Formula, Symmetry, System, Theory, Remark, Result, experiment
monoclinic La2SiO5, #15, -, DFT-r2SCAN, -, magnetic moment 0.00 μB/atom, -
NaCuS, P63/mmc, -, DD-r2SCANH with spin-orbit coupling, -, calculated band gap 1.80 eV, -
chalcopyrite BeCN2, #122, -, HSE06 with spin-orbit coupling, -, offset of the lowest direct bandgap above the fundamental bandgap (HSE06 hybrid functional with spin–orbit interaction) 0.00 eV; HSE06 band gap reduction due to spin-orbit coupling 0.00 eV, -
tetragonal La2LiO2, #139, -, DFT-r2SCAN, -, magnetic moment 0.00 μB/atom, -
NiAs-type BaO, P63/mmc, (10-12) surface, DFT-r2SCAN, -, surface energy γ 0.65 J m-2, -
trigonal Ga2Li8As2S3, #164, -, DFT-HSE06, -, calculated direct band gap 1.77 eV; calculated band gap with SOC 1.71 eV, -
monoclinic NaOH, #14, -, r2SCAN+rVV10, -, G 21 GPa; elastic modulus 54 GPa, -
triclinic ZrHf3O8, #1, -, DFT-r2SCAN, -, magnetic moment 0.00 μB/atom, -
monoclinic Zr3Sc7K3S15, #8, -, DFT-r2SCAN, -, cell volume per atom 22.7 Å3/atom, -
orthorhombic Al4GaN5, #36, -, DFT-r2SCAN, -, volumetric mass density 3.88 g/cc; ΔE vs. competing phases 2 meV atom⁻¹; atomisation energy per atom 5.55 eV/atom, -
Nb10O23, P-1, -, DFT-r2SCAN, -, incompressibility 182 GPa, -
NaNbO2, P63/mmc, -, DFT-HSE06, -, calculated direct band gap 2.41 eV; calculated band gap with SOC 2.26 eV, -
tetragonal AgBa4LiNa2Te4F4, #115, -, r2SCAN+rVV10, -, G 21 GPa; elastic modulus 54 GPa, -
beta-Si3N4, P63/m, -, DFT-r2SCAN, -, enthalpy of formation -1.28 eV/atom, "formation enthalpy = -828 kJ/mol (powder, 298.15 K, fluorine combustion calorimetry)"
orthorhombic AlYSi, #63, -, DFT-r2SCAN, -, cell volume per atom 19.6 Å3/atom, volume = 19.57 Å³/atom (diffraction)
tetragonal OsY2O6, #136, -, DFT-r2SCAN, -, incompressibility 168 GPa, -
LaAlBr6, P-1, -, an estimate of Ce³⁺'s light (PBEsol ΔSCF and a learned potential's force constants), -, predicted Stokes shift ΔS of the Ce³⁺ activator 0.20 eV; predicted full width at half maximum of each of the two Ce³⁺ emission sub-bands at 300 K 170 meV, -
tetragonal Cd2PbTe4, #121, (001) surface plane, r2SCAN+rVV10, -, surface energy γ 0.29 J m-2, -
tetragonal Co2LaB2, #139, (001) surface plane, DFT-r2SCAN, "on (001), nearest to B and La", r2SCAN dissociative adsorption energy of CH4 (adjacent fragments) -0.54 eV, -
trigonal GaLa6Te5, #164, -, r2SCAN+D4, -, cell volume per atom 33.6 Å3/atom, -
CdIn10SnTe12Se6, P1, interstitial Ag, r2SCAN+rVV10, -, partial atomic volume of a single added Ag atom 22.0 Å3; difference in total cell magnetic moment (with minus without one interstitial Ag atom) 0.00 μB, -
tetragonal Bi2Pb2O4Se, #139, -, r2SCAN+rVV10, -, enthalpy of formation -1.18 eV/atom, -
cubic AlVNb2, #225, -, r2SCAN+rVV10, -, cell volume per atom 16.2 Å3/atom, -
trigonal TaHS2, #156, -, r2SCAN+rVV10, -, volumetric mass density 6.78 g/cc; ΔE vs. competing phases 478 meV atom⁻¹; atomisation energy per atom 4.74 eV/atom; Fermi-level density of states 0.07 per eV per atom, -
trigonal GeSi7C8, #156, -, r2SCAN+rVV10, -, enthalpy of formation -0.23 eV/atom, -
orthorhombic Mg5BaGe3, #62, -, DFT-r2SCAN, -, volumetric mass density 3.86 g/cc; ΔE vs. competing phases 5 meV atom⁻¹; atomisation energy per atom 2.92 eV/atom, -
cubic ZnO, #223, -, DFT-r2SCAN, -, enthalpy of formation -1.53 eV/atom, "ZnO (zincite, P63mc): formation enthalpy = -348.3 kJ/mol (298 K)"
triclinic Bi7Ba5O18, #1, -, DFT-HSE06, -, calculated band gap 0.49 eV, -
monoclinic VP2O7, #15, -, DFT-r2SCAN, -, largest local moment 0.71 μB; saturation magnetization 0.00 T; min(E_non-FM) − E_FM -1 meV per magnetic atom, -
tetragonal UCs2O4, #139, -, DFT-r2SCAN, -, magnetic moment 0.00 μB/atom, -
tetragonal GaBe2CuTe4, #121, -, r2SCAN+rVV10, -, magnetic moment 0.00 μB/atom, -
trigonal V4C3S2, #164, compare: mixture, RPBE against the same mixture relaxed again, -, energy above the competing-phase mixture (RPBE) 45 meV atom⁻¹, -